Computed values

compound, space group, case, theory, calculated smallest direct gap [eV], experiment
RbMgIrCl6, P312, -, HSEsol+SOC, 3.631, -
(110)-oriented BC8 Si surface, -, H-terminated 4.7 Å slab, r2SCAN, 2.370, bulk Si (Ia-3): band gap = 0.03 eV (far-infrared transmission)